{"compound": "bct tin", "space_group": "I4/mmm", "method": "GFN1-xTB (tight binding)", "volume [Å³ per atom]": 19.8, "measured": "volume 29.51 Å³/atom (diffraction)"}